Crystal & Symmetry & Method & Volume [Å³/atom] & expt. \\
\hline
tetrataenite (NiFe) & - & PET-OMat-S (machine-learned potential) & 11.2 & volume 11.49 Å³/atom (diffraction) \\
K2NaSb & P63mc & PET-OMAD-S (machine-learned potential) & 37.9 & - \\
rhombohedral dibarium nitride & R$\bar{3}$m & r2SCAN & 35.4 & volume 35.03 Å³/atom (293 K, diffraction) \\
rhombohedral In$_2$AlGaS$_6$ & R3 & PBEsol & 19.6 & - \\
LiNiO2 & I41/amd & PBE & 8.4 & - \\
NaCl-type lanthanum monoselenide & - & PET-OMAD-S (machine-learned potential) & 27.3 & volume 27.82 Å³/atom (diffraction) \\
Al8AsP3Sb4 & R3m & PBEsol & 25.0 & - \\
trigonal silicon dicarbide & P$\bar{3}$m1 & Tersoff (force field) & 9.4 & - \\